Simulation summary

[GGA-PBEsol] H1 Li1 (space group Fm-3m), +2% biaxial strain parallel to (001): lowest zone-centre optic mode frequency (negative when imaginary) = 542.1 1/cm, average electronic part of the relative permittivity = 4.624, static refractive index n(0) averaged over directions = 2.150, optical anisotropy Δn (n_e − n_o) = -0.050 [lab value: unstrained H1 Li1 (Fm-3m): electronic permittivity = 3.6 (low temperature), refractive index = 1.9 (prism indices at 436-589 nm extrapolated to infinite wavelength)]
[WC] LiZnAuSn (space group F-43m), at 1.5 GPa: theoretical bandgap energy = 0.0 eV